First-principles data

In₂SeS (space group P6̄m2, #187) | GW (G0W0 from PBE) | computed smallest direct gap: 1.109 eV
CdMgSe2 (space group P3m1) | optB88-vdW (remark: doubtful: it includes the strain energy of another functional's geometry) | ΔEf: -0.96 eV per atom
HfWN (space group P31m, #157), biaxial ε∥ = +2.4%, (112̄0) plane | PBE | density of states within about 0.2 eV of the Fermi energy: 0.293 states/eV per atom
Mg₃ZnTe₄ (space group P4̄3m, #215), biaxial ε∥ = +2%, (111) plane | PBE | unit-cell parameter a: 6.484 angstrom | mass density: 3.955 g/cm3 | average nearest-neighbor distance: 2.757 angstrom | minimum first-shell distance around Mg: 2.815 angstrom | maximum distance from Mg to its first-shell neighbors: 2.844 angstrom | out-of-plane strain normal to (111): -1.472 %
CoPt₂Ni₂Si₄ (space group P3m1, #156) | PBE | unit-cell parameter a: 3.941 angstrom | lattice parameter c: 9.623 angstrom | mass density: 8.709 g/cm3 | average nearest-neighbor distance: 2.310 angstrom
WVO₄ (space group Cmmm, #65), collinear AFM, moments changing sign from one (010) plane to the next | HSE06 | max. atomic spin moment ms: 1.453 Bohr magnetons
SnO₂ (space group Fddd, #70) | PBE+D3 | volume: 23.3 Å³ per atom [expt.: SnO2 (P42/mnm): volume = 11.92 Å³/atom (diffraction)]
V2MoReS8, sheet, +1.5% uniaxial strain in its plane, at right angles to a shortest lattice vector | CHGNet 0.3.0 (machine-learned potential) | strain energy: 1.284 meV/atom | uniaxial stress as force per unit width (positive for tension): 0.745 N/m
Cs₂O (space group R3̄m, #166), uniaxial strain ∥ [11̄00]: -1.5% | PBE | strain energy: 0.526 meV/atom | uniaxial normal stress (compression negative): -0.252 GPa
TiNbO₄ (space group I4̄m2, #119) | LDA | density of states within about 0.2 eV of the Fermi energy: 0.683 states/eV per atom | max. atomic spin moment ms: 0.000 Bohr magnetons
AgBiO₂ (space group P4mm, #99) | PBE (remark: doubtful) | lattice parameter c: 3.934 angstrom
Cu3Au-type TiPt₃, +1% (110) biaxial strain, out-of-plane dimension fixed | WC | computed electronic band gap: 0.00 eV
VMnC (space group I4̄m2, #119) | PBE | density of states within about 0.2 eV of the Fermi energy: 0.831 states/eV per atom
tetragonal CsAuI3 (space group I4/mmm) | PBE | volume: 44.8 Å³ per atom [expt.: volume = 41.49 Å³/atom (297 K, diffraction)]
In₅AlN₆ (space group P4̄m2, #115) | PET-MAD-S 1.6 (machine-learned potential) | volume: 14.6 Å³ per atom
tetragonal CsO₂ (space group I4/mmm, #139), -3.6% (001) biaxial strain, out-of-plane dimension fixed | r2SCAN | density of states within about 0.2 eV of the Fermi energy: 2.156 states/eV per atom | Fermi velocity averaged over the Fermi surface: 0.958 10⁵ m/s | strain energy: 14.49 meV/atom | average in-plane stress (tensile positive): -2.811 GPa
WMoSb₂ (space group P6̄m2, #187), biaxial ε∥ = +1.6%, (101̄0) plane | PET-MAD-S 1.6 (machine-learned potential) | volume: 20.0 Å³ per atom
V₆FeAu (space group Pm3̄, #200) | PBEsol | mass density: 8.930 g/cm3 | average nearest-neighbor distance: 2.339 angstrom | unit-cell parameter a: 4.700 angstrom | average Au-site bond length (12 nearest neighbors): 2.652 angstrom
Ga₆Al₂TeSe₇ (space group P3m1, #156), biaxial ε∥ = +0.5%, (101̄0) plane | r2SCAN+D3(BJ) | computed electronic band gap: 0.80 eV
WMoS₄, freestanding sheet, in-plane εxx = εyy = -1.5% | PBEsol | me*: 0.64 m₀
GeSb2Te4, sheet | PBEsol (remark: doubtful) | conduction band minimum below the vacuum level: 4.69 eV
Zn3S2Te (space group P3m1), +2% biaxial strain in the (0001) plane | PET-OMAD-S (machine-learned potential) | strain energy: 6.689 meV/atom | average in-plane stress (tensile positive): 2.323 GPa
Sc₅GaN₆ (space group C2/m, #12) | PBEsol | mass density: 4.810 g/cm3 | average nearest-neighbor distance: 2.200 angstrom | unit-cell parameter a: 13.71 angstrom | b: 3.138 angstrom | lattice parameter c: 6.239 angstrom | ∠(a, c) of the conventional cell: 103.2 °
Au2PdSn (space group Fm-3m) | r2SCAN | density of states within about 0.2 eV of the Fermi energy: 0.429 states/eV per atom | Fermi velocity averaged over the Fermi surface: 8.082 10⁵ m/s
beta-TiBr₃, +3.6% (0001) biaxial strain, out-of-plane dimension fixed | LDA (remark: doubtful) | density of states within about 0.2 eV of the Fermi energy: 0.608 states/eV per atom | spin polarization P close to the Fermi level: 44.46 %
ScInGa₂O₆ (space group R3, #146), biaxial ε∥ = -0.75%, (0001) plane | HSEsol | computed smallest direct gap: 4.612 eV
Sc₄Ga₃BN₈ (space group Pm, #6) | PBE | harmonic average of the effective mass of holes over crystal directions: 1.269 m₀
MnCd₃ (space group P4/mmm, #123), +2.25% [100]/[001] shear strain | PBE | average nearest-neighbor distance: 2.965 angstrom | minimum first-shell distance around Mn: 2.965 angstrom | maximum distance from Mn to its first-shell neighbors: 3.139 angstrom
Hf₂TiVO₈ (space group Cm, #8), biaxial ε∥ = +2%, (100) plane | PBE0 | magnetization M: 0.08 μB/atom
Ca₂FeSbO₆ (space group P4/mmm, #123) | SevenNet-0 (machine-learned potential) | elastic constant C11: 316.0 GPa | elastic constant C12: 88.96 GPa | elastic constant C13: 87.27 GPa | elastic constant C33: 267.4 GPa | elastic constant C44: -63.33 GPa
CsAlO2 (space group Fd-3m) | PBE | computed smallest direct gap: 4.299 eV
1T-HfS₂, uniaxial strain ∥ [11̄00]: +2% | LDA (VWN) | computed electronic band gap: 0.69 eV [expt.: unstrained HfS2 (P-3m1): band gap = 1.96 eV]